Computed values

## Nb2SbO7F (space group Cmmm), +1.5% biaxial strain in the (001) plane
DFT (PBEsol) results
calculated direct band gap: 1.796 eV

## NaCu2VS4 (space group P-42m), +2.4% strain along [110], no Poisson relaxation
r2SCANh results
calculated direct band gap: 2.006 eV

## Ag2GeS3 (space group Cmc2_1)
HSE06 hybrid DFT results
calculated direct band gap: 1.861 eV
lab value: smallest direct gap = 2.13 eV (powder, UV-vis diffuse reflectance)

## Pb3CdS2Se2 (space group R3m), -2.25% biaxial strain parallel to (11-20)
evGW0@r2SCAN results
calculated direct band gap: 0.921 eV

## C20H12F2N4O4 (space group C2/c), (100) plane strained biaxially by +1.5%, remaining dimensions unchanged
rVV10 results
calculated direct band gap: 1.487 eV

## orthorhombic CaZrO3 (space group Pnma), at 12 GPa
GW (G0W0@HSE06) results
calculated direct band gap: 6.492 eV

## MgMoO4 (space group I41/a)
HSE06 hybrid DFT results
calculated direct band gap: 3.917 eV
lab value: MgMoO4 (C2/m): band gap = 4.97 eV (single crystal, optical absorption edge)

## C6Cl2N2S4 (space group P2_1/c), under 6 GPa pressure
HSE06+D3(BJ) results
calculated direct band gap: 1.160 eV

## CO2-III (space group Cmce), at 2 GPa
HISS results
calculated direct band gap: 10.22 eV
directionally averaged hole effective mass (harmonic mean): 2.302 m₀

## AgScS2O8 (space group C2/m)
r2SCAN0 results
calculated direct band gap: 6.298 eV
median optical transition energy: 14.30 eV

## BaZrSn2O6 (space group P4mm)
HSE06 hybrid DFT results
calculated direct band gap: 4.241 eV

## KAuSe (space group Cmcm)
HSEsol results
calculated direct band gap: 2.905 eV